* ordered MoSe1.5S0.5 (space group P3m1): r2SCAN+rVV10 volume per atom 20.0 A^3/atom
* ThO (space group Fm-3m): r2SCAN meta-GGA volume per atom 16.4 A^3/atom
* Fe2Ni8Ge (space group C2/m): r2SCAN meta-GGA volume per atom 11.0 A^3/atom
* MgV2O5 (space group Cmcm): PBE0 volume per atom 12.6 A^3/atom
* ZrAl3-type Pd3In (space group I4/mmm): r2SCAN meta-GGA volume per atom 16.0 A^3/atom
* CrGeO4 (space group I4_1md): r2SCAN+U volume per atom 9.4 A^3/atom
* α-ZrF4: r2SCAN meta-GGA volume per atom 12.1 A^3/atom; vs experimental value: volume = 12.04 Å³/atom (293 K, diffraction)
* Ca3Ag2In9 (space group Immm): r2SCAN meta-GGA volume per atom 24.9 A^3/atom
* Ti5VC3 (space group C2/m): r2SCAN meta-GGA volume per atom 12.7 A^3/atom
* Sc3Hf4N8 (space group C2/m): r2SCAN meta-GGA volume per atom 12.1 A^3/atom
* Ti5Ni3 (space group Cmcm): r2SCAN meta-GGA volume per atom 14.5 A^3/atom
* Cu6Mn9O20 (space group Cm): r2SCAN+U volume per atom 10.5 A^3/atom
* In2MoO6 (space group P321): r2SCANh volume per atom 12.1 A^3/atom
* YS2 (space group C2/m): r2SCAN meta-GGA volume per atom 23.0 A^3/atom
* HfNi2B2 (space group I4/mmm): r2SCAN meta-GGA volume per atom 10.1 A^3/atom
* BaSr2Nb2O8 (space group R-3m): HSE06 hybrid DFT volume per atom 16.2 A^3/atom
* Tm3Fe2Ge3 (space group Cmcm): r2SCAN meta-GGA volume per atom 18.8 A^3/atom
* Sr3Hf2O7 (space group Cmcm): r2SCAN meta-GGA volume per atom 14.6 A^3/atom
* TaNbB3 (space group Cmcm): r2SCAN meta-GGA volume per atom 10.0 A^3/atom
* Zr2CBi (space group P63/mmc): r2SCAN meta-GGA volume per atom 18.8 A^3/atom
* alpha-LiAlO2 (space group R-3m): r2SCAN meta-GGA volume per atom 8.0 A^3/atom; vs experimental value: LiAlO2 (P41212): volume = 10.43 Å³/atom (345 K, diffraction)
* Rb5O2F (space group Cmcm): r2SCAN meta-GGA volume per atom 31.9 A^3/atom
* Er6Ni2Sn (space group Immm): r2SCAN meta-GGA volume per atom 24.4 A^3/atom
* B2 HfOs: r2SCAN meta-GGA volume per atom 17.1 A^3/atom; vs experimental value: volume = 16.99 Å³/atom (diffraction)